[r2SCAN] La6LuSc (Pmm2), 2 + 2 superlattice: density = 6.248 g/cm³, mean distance to the nearest neighbour = 3.536 Å, lattice constant a = 3.740 Å, lattice constant b = 11.81 Å, lattice constant c = 12.68 Å, mean distance from Sc to its 12 nearest neighbours = 3.631 Å
[LDA] wurtzite CdTe (P63mc): calculated band gap = 0.36 eV [experiment: CdTe (P63mc): band gap = 1.47 eV (film, UV-Vis absorption)]
[PBE] Al₂GaSb₃ (aluminum gallium antimonide) (I4̄m2, tetragonal): hole mass (harmonic mean over directions) = 0.102 m_e
[r2SCAN] ordered Mg₂Si₀.₅Ge₀.₅ (P4/mmm, tetragonal), 1 + 1 superlattice: energy of formation = -0.28 eV per atom
[LDA (VWN)] TaS2, sheet, two layers, parallel, S over a deeper S: calculated band gap = 0.00 eV
[SevenNet-l3i5 (machine-learned potential)] layered perovskite Li₂SrTa₂O₇ (I4/mmm, tetragonal): energy of formation = -2.81 eV per atom
[PBE+D3(BJ)] Mo₂TeSSe₂ (R3m, rhombohedral), 1 + 1 superlattice: elastic constant C33 = 59.47 GPa, elastic constant C44 = 23.53 GPa, Poisson's ratio (Hill average) = 0.207
[LDA] hexagonal zinc selenide: volume = 21.6 Å³ per atom [experiment: volume = 22.39 Å³/atom (diffraction)]